C₁₃H₁₁Br₂N₂Sb in #8, at 2 GPa
functional: GGA-PBEsol
remark: doubtful: two programs disagree under PBEsol
volume per atom: 11 Å³/atom
experiment: C13H11Br2N2Sb (Cm) at ambient pressure: volume 12.23 Å³/atom (120 K, diffraction)

La₂Ni₃MnSn₄ in #115
functional: DFT-LDA
remark: not the ground state
DOS within ~0.2 eV of EF: 0.686 states/eV per atom
spin polarization near EF: -0.69 %
largest local magnetic moment (spin contribution): 3.248 Bohr magnetons

Hf₂Ir₂Co₂InSn in #115
functional: r²SCAN
optical reflectivity at a wavelength of 589 nm: 43.48 %
refractive index n (λ = 589 nm): 4.530
Im(ñ) at 589 nm: 1.214
refractive index n (λ = 193 nm): 1.764
Im(ñ) at 193 nm: 2.459

ordered Cs₀.₅Na₀.₅BiTi₂O₆ in #38, -1% biaxial strain in the (001) plane
functional: HSE
distance from Na to its farthest first-shell neighbor: 2.618 Å
relative change in the (001) interplanar spacing: 1.185 %

ZnSiO₃ in #167
functional: GGA-PBEsol
formation enthalpy: -2.2 eV/atom
experiment: ZnSiO3 (phase not stated): formation enthalpy -294.6 kcal/mol, or -2.555 eV/atom (298 K)

ordered GeS₁.₅Se₀.₅ in #6
functional: DFT-LDA
remark: doubtful: it includes the strain energy of another functional's geometry
formation enthalpy: -0.3 eV/atom

C₆Br₆ in #14
functional: rVV10
calculated electronic band gap: 2.1 eV

ordered Si₀.₅Ge₀.₄Sn₀.₁ in #44, +2.4% uniaxial strain along [001], other dimensions held
functional: GGA-PBEsol
strain energy: 4.781 meV per atom
uniaxial stress (tension positive): 2.952 GPa

ordered CuGa₀.₅Al₀.₅Se₂ in #39, +1.2% biaxial strain in the (001) plane
functional: r²SCAN
cell parameter a: 8.014 Å
b lattice parameter: 8.030 Å
unit-cell edge length c: 10.96 Å
density ρ: 5.085 g/cm3
average nearest-neighbor distance: 2.390 Å
shortest Ga–neighbor distance in the first coordination shell: 2.403 Å

gamma′-TaCo₃
functional: SevenNet-l3i5 (machine-learned potential)
volume per atom: 12 Å³/atom
experiment: volume 12.36 Å³/atom (diffraction)

CrHfF₆ in #139, at 3 GPa
functional: N12
largest local magnetic moment (spin contribution): 3.668 Bohr magnetons
E_MAE (easy axis > 0): 0.156 meV per atom
Ku: 1.531 MJ/m³
mL (most magnetic element): -0.059 Bohr magnetons

C₁₆H₈F₂N₂O₂ in #14
functional: r2SCAN+D3(BJ)
formation enthalpy: -0.3 eV/atom

LaYSbBi in #160
functional: PET-OMAD-S (machine-learned potential)
softest optical mode frequency at q = 0 (negative if unstable): 82.44 cm-1

WPt₅ in #123, at 16 GPa
functional: rSCAN
calculated electronic band gap: 0.0 eV

NiAl₂ in #225
functional: DFT-LDA
C44: 55.90 GPa
ν_VRH: 0.302
polycrystalline longitudinal sound velocity: 6.909 km/s
polycrystalline transverse sound velocity: 3.682 km/s
Debye temperature from elastic constants: 502.1 K

Rb₂SiH₅F in #107
functional: AM05
C33: 26.04 GPa
C44: 8.71 GPa
ν_VRH: 0.267
polycrystalline longitudinal sound velocity: 3.314 km/s
polycrystalline transverse sound velocity: 1.869 km/s
Debye temperature from elastic constants: 248.8 K

BaTiTe₃ in #156
functional: SevenNet-l3i5 (machine-learned potential)
remark: without LO-TO splitting
highest optical phonon frequency at Γ: 169 cm-1

ordered NiBr₀.₅Cl₁.₅ in #1, P1 order with 36% unlike pairs
functional: MS1
me*: 1.44 m₀

ordered Cd₀.₈Zn₀.₂S₀.₂Te₀.₂Se₀.₆ in #5
functional: M11
calculated electronic band gap: 6.5 eV

MgCdZn₄O₆ in #143, -3% biaxial strain in the (0001) plane
functional: evGW@r2SCAN
calculated electronic band gap: 3.2 eV

Al5NAs2Sb2 in R3m, on the lattice of Ga5NAs2Sb2
functional: HSE
DOS within ~0.2 eV of EF: 0.065 states/eV per atom

PbSi₆CGe₆ in #8, +0.5% biaxial strain in the (001) plane
functional: BEEF-vdW
volume per atom: 21 Å³/atom

delafossite AgInO2 in R-3m, -3% biaxial strain in the (11-20) plane
functional: GAM
me*: 0.28 m₀

Rb₂PbBr₄ in #12, on the lattice of Rb2PbI4
functional: GGA-PBEsol
calculated min. direct gap: 2.600 eV

SrBi₂O₆ in #162, +2% uniaxial strain along [11-20]
functional: GW (G0W0 from r2SCAN)
calculated min. direct gap: 2.982 eV
median optical excitation energy: 8.861 eV

Ti₃Co₂Cu₃ in #189
functional: GGA-PBEsol
DOS within ~0.2 eV of EF: 0.648 states/eV per atom

Mg2Cd2ZnS5 in Cm
functional: GGA-PBEsol
remark: doubtful
hole effective mass (harmonic mean over directions): 0.488 m₀

ordered TaW₀.₅Mo₀.₅Se₄ in #187
functional: SOGGA
DOS within ~0.4 eV of EF: 0.367 states/eV per atom

MnBi₂O₆ in #162
functional: r2SCAN+SOC
magnetic moment per atom: 0.3 μ_B/atom

ordered Cd₀.₇₅Zn₀.₂₅S₀.₂₅Te₀.₇₅ in #160
functional: EV93
me*: 0.14 m₀

Au₈AgSn₂ in #12
functional: OFR2
DOS within ~0.4 eV of EF: 0.289 states/eV per atom

EuNi₄Sb₂ in #140
functional: MACE-MPA-0 (machine-learned potential)
softest optical mode frequency at q = 0 (negative if unstable): 40.69 cm-1